At the SevenNet-l3i5+D3(BJ) (machine-learned potential) level, H5NCl2 [Imm2] shows a volume per atom of 13.7 Å^3/atom.
At the HSE03 level, FeMg6Ge2 [P-62m] (remark: doubtful: the run may have ended in a false, metastable or unconverged electronic or spin state) shows an electronic DOS in a window of about ±0.2 eV centered on the Fermi energy of 0.371 states/eV per atom, a spin polarization near E_F of -11.95 % and a highest spin magnetic moment among all atomic sites of 2.932 Bohr magnetons.
At the GGA-PBEsol level, Li2HgSiSSe3 [Cm] (Cm order with 67% unlike pairs) shows a volume per atom of 22.9 Å^3/atom.
At the PET-OMAD-S+D3(BJ) (machine-learned potential) level, SrCaMgPAs [Cmc2_1, orthorhombic] shows a modulus of rigidity (Hill average) of 32.03 GPa, a polycrystalline Young's modulus (Hill) of 78.42 GPa, a Poisson's ratio from the Hill-averaged bulk and shear moduli of 0.224, a polycrystalline longitudinal elastic wave velocity v_l of 5.018 km s⁻¹, a polycrystalline shear wave velocity of 2.991 km s⁻¹ and an elastic Debye temperature θ_D of 342.1 K.
At the GGA-PBEsol level, Sc2Ti2BiSb [Cmcm, orthorhombic] shows a ΔE_f of -0.61 eV atom⁻¹.
According to PET-OMat-S+D3(BJ) (machine-learned potential), C6H2Br2N2O [P2_12_12_1, orthorhombic] (at p = 3 GPa) has a volume per atom of 12.1 Å^3/atom. In the lab, C6H2Br2N2O (P212121) at ambient pressure shows a volume of 13.87 Å³/atom (200 K, diffraction).
According to GGA-PBEsol, HfMn2Sb2 [I4/mmm] has a total magnetic moment per atom of 1.16 μB/atom.
According to r²SCAN+D3(BJ), RbVOBr4 [C2, monoclinic] has a ρ_calc of 4.032 g/cm3, an avg. NN distance r_NN of 2.334 Å and a conventional unit cell angle β of 108.8 degrees.
At the HSE06 hybrid DFT level, Zr4NbC5 [I4/m, tetragonal] shows a theoretical band gap E_g of 0.00 eV.
At the HSE06 hybrid DFT level, Ta5C3P2 [R-3m] shows an electronic DOS in a window of about ±0.2 eV centered on the Fermi energy of 0.210 states/eV per atom.
According to HSE06+D3, In5GaSe6 [Cm, monoclinic] ((001)-plane biaxial strain: +2%) has a theoretical E_g^dir of 0.851 eV, an E_strained − E_unstrained of 6.075 meV per atom and a half-trace of the in-plane stress tensor (compression negative) of 1.627 GPa.
At the HSE06@PBE level, a sheet of InSe shows a theoretical band gap E_g of 2.20 eV.
According to GGA-PBEsol, In2PAs [P-3m1] (P-3m1 order with 25% unlike pairs) has a theoretical band gap E_g of 0.00 eV.
According to HSE06 hybrid DFT, TaCu2Al5 [I4/mmm, tetragonal] has a ΔE_f of -0.21 eV atom⁻¹.
According to r2SCAN meta-GGA, MgK2SiSe4 [I-42m, tetragonal] (remark: doubtful: the cell is unstable against strain in DFT) has a c11 of 33.58 GPa, a c12 of 30.09 GPa, a c13 of 20.40 GPa, a c33 of 66.62 GPa and a c44 of -19.95 GPa.
At the LAK level, Ca3NiMnO6 [R-3c] (-3.6% biaxial strain in the (11-20) plane) (remark: not the ground state) shows a total magnetic moment per atom of 0.45 μB/atom.